DFT results

Task: estimate the HSEsol result for Ba2SrSn3O9 (#65).
Answer: calculated smallest direct gap 2.384 eV

Task: estimate the r²SCAN result for Ga5AlN6 (P3m1) (+0.8% biaxial strain in the (0001) plane).
Answer: calculated smallest direct gap 2.565 eV

Q: What does PBE+D3(BJ) give for Ag3AuI4 (#156)?
A: The calculated smallest direct gap is 0.995 eV.

Q: What does WC give for a 2D sheet of SnSe?
A: The calculated smallest direct gap is 0.706 eV.

Q: What does HSE06 give for Cd2Hg2SeTe3 (Cm) (+3.38% shear strain between [100] and [010])?
A: The calculated smallest direct gap is 0.244 eV.

Task: estimate the HSE06+D3(BJ) result for MgCdZn2S4 (#156) (-0.75% (0001) biaxial strain).
Answer: calculated smallest direct gap 2.790 eV

Experiment gives BaZr0.5Sn0.5O3 (alloy, Pm-3m) a band gap of 4.2 eV (UV-vis diffuse reflectance at room temperature).
Task: estimate the PBE0 result for Ba2ZrSnO6 (P4/mmm).
Answer: calculated smallest direct gap 6.043 eV

Experiment gives MgGeN2 (Pna21) a band gap of 4.28 eV (film, optical transmittance).
Task: estimate the PBE result for MgGeN2 (#160) (+1.5% (0001) biaxial strain) (remark: doubtful: the gap is so narrow that the bands may be crossed or inverted).
Answer: calculated smallest direct gap 0.131 eV

Q: What does HSE06 give for AlIn2N3 (#164) (lattice fixed to that of AlSc2N3)?
A: The calculated smallest direct gap is 2.983 eV.

In the lab, Cu2S (γ (chalcocite), P21/c) shows a smallest direct gap of 1.7 eV (film, 300 K, transmission and reflection).
Task: estimate the PBEsol result for Cu2S (P43212) (-1% uniaxial strain along [110]).
Answer: calculated smallest direct gap 0.950 eV

Q: What does GW (G0W0 from PBE) give for ScYO3 (#156) (10 GPa)?
A: The calculated smallest direct gap is 6.233 eV.

Task: estimate the MS2 result for ScAlO3 (#221).
Answer: calculated smallest direct gap 2.680 eV